1. Al4B4Cr3Mn [Cm, no. 8]: TM (remark: doubtful: it includes the strain energy of another functional's geometry) energy relative to the composition-weighted average of MnAlB and CrAlB in their Cmmm forms 1.542 meV atom⁻¹
2. Cu2HPS4 [P1, no. 1]: r²SCAN (remark: doubtful) electron effective mass m* 0.53 mₑ
3. Ca5Pd4Ag [P4/mmm], (101) surface, 13.7 Å film: HSE (remark: doubtful) electronic density of states near the Fermi level (within about 0.2 eV) 0.386 states/eV per atom
4. GaOSc3 [P6_3/mmc, no. 194], In replacing Ga (In_Ga), 1 out of 6: LDA electronic density of states near the Fermi level (within about 0.4 eV) 0.814 states/eV per atom
5. AgBaGe2Mg (100) surface [I-4m2, no. 119], d_slab = 9.0 Å: GGA-PBEsol E_vac − EF 3.40 eV
6. AgGaP2S6 [C2, no. 5]: mTASK electron effective mass m* 0.69 mₑ
7. AsFeMn (110) surface [F-43m, no. 216], d_slab = 7.7 Å: MS-PBEl (remark: doubtful) E_vac − EF 4.21 eV
8. Be3N2, (10-10) film, about 7 Å thick, with Mn for the outermost Be: HSE (remark: doubtful: the result may owe much to the strain of another method's geometry) ionisation energy 3.41 eV
9. 3R-AlCuO2, Pb replacing Cu (Pb_Cu), x_Pb = 11.1%: r²SCAN computed maximum gap around the Fermi energy 1.004 eV, computed E_LUMO − E_HOMO 0.000 eV
10. AlCo2Mn [P4/mmm, no. 123], neutral Co vacancy (V_Co), 32 atoms per supercell: r2SCAN+rVV10 electronic density of states near the Fermi level (within about 0.4 eV) 0.617 states/eV per atom, spin polarization around the Fermi energy 10.91 %, total spin magnetic moment of the cell 35.78 μ_B, largest single-site spin moment (m_max) 3.286 μ_B
11. Pb2SeTe (100) surface [I4_1/amd, no. 141], d_slab = 9.4 Å: BLYP EA 3.52 eV
12. palmierite-type Ba3Nb2O8, Se replacing Nb (Se_Nb), 1 out of 4: GGA-PBEsol (remark: doubtful) total spin magnetic moment of the cell 0.440 μ_B, largest single-site spin moment (m_max) 0.092 μ_B
13. Sn2SrTe3 [Pmc2_1, no. 26]: HSE computed maximum gap around the Fermi energy 0.893 eV, computed E_LUMO − E_HOMO 0.893 eV
14. Al4Au3GaLa2 [C222, no. 21], Ba replacing La (Ba_La), 1 out of 6: r²SCAN electronic density of states near the Fermi level (within about 0.4 eV) 0.437 states/eV per atom
15. AlInSc (11-20) surface [P-6m2, no. 187], d_slab = 11.6 Å: PET-OMat-S (machine-learned potential) surface energy γ 0.81 J m-2
16. HfSe6Zr [P-1, no. 2]: MS1 (remark: doubtful: it includes the strain energy of another functional's geometry) energy relative to the composition-weighted average of HfSe3 and ZrSe3 in their P21/m forms -0.064 meV atom⁻¹
17. BiGeNaTe3 [P3m1, no. 156]: GGA-PBEsol C13 22.71 GPa, C33 48.25 GPa, C44 22.48 GPa, Hill-averaged Poisson ratio 0.253, polycrystalline longitudinal sound velocity 3.139 km s⁻¹, polycrystalline shear wave velocity 1.806 km s⁻¹
18. Mo3S5Se3Ti [P3m1, no. 156], Te replacing Se (Te_Se) (site 3 of 3), 1 out of 9: HSE06+D3(BJ) (remark: doubtful: it includes the strain energy of another functional's geometry) substitution energy E_sub 0.78 eV
19. Y8PSe4S3 [R-3m], neutral Se interstitial, 32-atom cell: TM electronic density of states near the Fermi level (within about 0.4 eV) 0.363 states/eV per atom
20. As2GaIn3P2 [P-4m2, no. 115], Cd replacing In (Cd_In) (site 3 of 3), 1 out of 12: HSE computed maximum gap around the Fermi energy 0.687 eV, computed E_LUMO − E_HOMO 0.000 eV
21. O6ThTiZr (010) surface [Cm, no. 8], d_slab = 3.9 Å: r²SCAN EA 2.78 eV
22. AsCaMn2N [Cmcm, no. 63]: r²SCAN largest single-site spin moment (m_max) 3.309 μ_B
23. BaF4Mg (010) surface [Cmc2_1, no. 36], d_slab = 14.6 Å: r²SCAN computed smallest valence-to-conduction band gap at the same k-point 7.609 eV [measured: bulk BaF4Mg (Cmc21): optical gap 9.5 eV (absorption onset from transmission and excitation spectra)]
24. GaO5SrW (010) surface [C2/c, no. 15], d_slab = 9.1 Å: GGA-PBEsol surface energy γ 0.59 J m-2